Simulation summary

formula & symmetry & system & theory & remark & theoretical widest gap in the density of states around E_F [eV] & theoretical E_gap (HOMO-LUMO) [eV] & measured \\
\hline
ordered Mg0.8Zn0.2O & R-3m, #166 & - & LDA & - & 3.010 & 3.010 & - \\
yttrium niobate & P21, #4 & Cu(i)^0, 24 atoms per supercell & PBEsol & - & 1.695 & 0.000 & undoped YNbO4 (monoclinic fergusonite, C2/c): band gap = 4.55 eV (powder, UV-vis diffuse reflectance) \\
cuprite-type Ag2O & Pn-3m & - & HSE06 & - & 1.387 & 1.387 & band gap = 1.34 eV (powder, UV-Vis diffuse reflectance) \\
ordered In1.5Ga0.5O3 & R3, #146 & Ge(In) (site 3 of 3), substitution level 1/12 & PBE & - & 0.980 & 0.000 & - \\
ordered Si0.5Sn0.5 & P-6m2, #187 & - & rSCAN & - & 0.370 & 0.370 & - \\
CuAu-ordered InGaP2 & P-4m2 & Si substituting for In, 1 in 8 & PBEsol & - & 0.960 & 0.000 & undoped In0.5Ga0.5P (alloy): band gap = 1.99 eV (13 K, direct) \\
ZrSiC2 & R3m, #160 & - & revTPSS & - & 0.990 & 0.990 & - \\
ordered W0.5Mo0.5Te2 & P-6m2, #187 & - & rev-vdW-DF2 & - & 0.749 & 0.749 & - \\
MgAgAs-type TiPtGe & - & Al(Ge), substitution level 1/8 & r2SCAN & doubtful: the moment doesn't fit the electron count, so bands are partly filled on this k-mesh & 0.928 & 0.000 & - \\
BaAl2TiO6 & R-3, #148 & - & PW91 & - & 3.249 & 3.249 & - \\
RbLuOS & R3m, #160 & - & vdW-DF-cx & - & 2.050 & 2.050 & - \\
Ga3Al3P2As4 & P3m1, #156 & - & PBEsol & - & 0.966 & 0.966 & - \\